Computed values

r2SCAN+SOC gives InGaAl2N4 (space group Pmm2) a cell volume per atom of 11.8 Å3/atom.

SCC-DFTB (tight binding) gives Ag (silver) (+0.8% uniaxial deformation along [111]) a cell volume per atom of 19.3 Å3/atom. Experiment gives unstrained Ag (Fm-3m) a volume of 16.87 Å³/atom (diffraction).

PBEsol predicts that As1 Au1 K1 Rb1 (space group P21/m, No. 11) has a cell volume per atom of 30.3 Å3/atom.

rVV10 predicts that Au1 Ba1 Pt1 Zn2 (space group I4mm, No. 107) has a cell volume per atom of 23.1 Å3/atom.

r2SCAN+D3(BJ) predicts that Bi1 F6 N1 O2 (space group Cmmm, No. 65) has a cell volume per atom of 14.0 Å3/atom.

r2SCAN predicts that La2 Rh2 Sb1 (space group Immm, No. 71) has a cell volume per atom of 23.3 Å3/atom.

r2SCAN predicts that Cs2AlF5 (cesium pentafluoroaluminate) (space group P4/mmm, No. 123) has a cell volume per atom of 20.8 Å3/atom. In the lab, Cs2AlF5 (Pmn21) shows a volume of 19.29 Å³/atom (295 K, diffraction).

GFN1-xTB (tight binding) predicts that Al2 As3 Ga1 (space group I-4m2, No. 119) (+1% uniaxial deformation along [001]) has a cell volume per atom of 22.5 Å3/atom.

PET-OMAD-S (machine-learned potential) gives Al3 As2 Ga1 P1 Sb1 (space group Pm, No. 6) ((001) plane strained biaxially by +1%) a cell volume per atom of 24.0 Å3/atom.

HSE06 gives Ge1 Mn2 (space group P63/mmc, No. 194) ((0001) plane strained biaxially by -0.5%) (remark: doubtful) a cell volume per atom of 16.4 Å3/atom.

SevenNet-l3i5 (machine-learned potential) predicts that CaAl2Te4 (space group P4/nbm) (-0.5% biaxial strain in the (001) plane) has a cell volume per atom of 32.0 Å3/atom.

r2SCAN+D3(BJ) gives trigonal BaSi2 (space group P-3m1) (at 1 GPa) a cell volume per atom of 24.8 Å3/atom. When BaSi2 (P-3m1) at ambient pressure is measured, the volume is 25.20 Å³/atom (diffraction).

PBEsol predicts that hcp hafnium has a cell volume per atom of 21.6 Å3/atom. Experimentally, it has a volume of 22.38 Å³/atom (diffraction).

AM05 predicts that Co1 Ge1 V1 (space group P63/mmc, No. 194) ((0001) plane strained biaxially by -2.4%) has a cell volume per atom of 11.8 Å3/atom.

HISS gives Co1 La2 Ni1 O6 (space group R-3, No. 148) a cell volume per atom of 11.2 Å3/atom.

r2SCAN gives Ir1 Nb1 Ti2 (space group P42/mmc, No. 131) a cell volume per atom of 16.1 Å3/atom.